Computed values

Formula & Symmetry & Case & Method & Remark & Result & experiment \\
\hline
Ag3ZnIn & P-1, triclinic & - & r²SCAN, for the best-conducting or the mean polarisation & - & energy of the lowest plasmon for the best-conducting or the mean polarisation 9.69 eV & - \\
Li4CrSbO6 & C2 & - & r²SCAN+U & - & Debye mean of the sound speeds 4.32 km/s; highest sound speed in any direction 7.84 km/s; lowest sound speed in any direction 2.93 km/s; acoustic impedance of a polycrystal 30.4 MRayl; least lattice thermal conductivity at 300 K by Cahill's model 1.47 W/(m K) & - \\
ZnGaON & Pmc21, orthorhombic & - & r²SCAN & - & lattice thermal conductivity along a at 300 K by the Boltzmann equation in r2SCAN 43.30 W/(m K); lattice thermal conductivity along b at 300 K by the Boltzmann equation in r2SCAN 32.46 W/(m K); lattice thermal conductivity along c at 300 K by the Boltzmann equation in r2SCAN 39.35 W/(m K); free path beyond which half of the heat is carried at 300 K by the Boltzmann equation in r2SCAN 212.8 nm; mean lattice thermal conductivity with one isotope of each element at 300 K by the Boltzmann equation in r2SCAN 40.10 W/(m K); share of the heat-carrying phonons' scattering that is by four-phonon collisions at 300 K by the Boltzmann equation in r2SCAN 6.7 % & - \\
AlSb & F-43m & - & a model fitted to full electron-phonon transport (PBEsol, on bands fitted to HSE06's, with spin-orbit coupling) & - & peak power factor with electrons 46 μW/(cm K²) & - \\
Sc2GaSi & P21/m, monoclinic & - & r²SCAN, from the Fermi surface & - & mean plasma frequency 3.58 eV & - \\
Mg2InSn3 & Cmmm & (010) surface & r²SCAN & - & surface energy 0.36 J/m² & - \\
CuCrTe2 & R3m, rhombohedral & - & Boltzmann equation in the hybrid HSE06 & without scattering by electrons or spins, k-mesh untested; metallic, and in good metals electrons carry most of the heat; the lattice part leaves out scattering by electrons, so may be too high & ratio of the best direction's lattice thermal conductivity to the worst's at 300 K by the Boltzmann equation in HSE06 1.41; lattice thermal conductivity in its worst direction at 300 K by the Boltzmann equation in HSE06 2.75 W/(m K); mean lattice thermal conductivity in HSE06 at 300 K 3.5 W/(m K) & - \\
La3MoO7 & Pmn21, orthorhombic & - & r²SCAN+U & the magnetic order is undecided & net magnetic moment 0.09 μB per atom & - \\
Y2CdPb3 & Cmmm, orthorhombic & (010)-oriented surface & r²SCAN & - & work function 3.48 eV & - \\
calcite-type ferric borate & - & - & HSE06 & - & largest atomic moment 4.10 μB; magnetisation 0.00 T; lead of parallel spins over the best other order -101 meV per magnetic atom & ordered moment = 4.7 μB (for Fe, at 77 K), saturation magnetisation = 0.0115 T (300 K) \\
Ni2Ir & Cmcm, orthorhombic & - & r²SCAN & - & calculated band gap 0.00 eV & - \\
FeZn7 & Fm-3m, cubic & - & r²SCAN+DMFT at 600 K with a fixed double counting & with mostly assumed scattering & paramagnet's electronic thermal conductivity at 600 K by DMFT 24.7 W/(m K) & - \\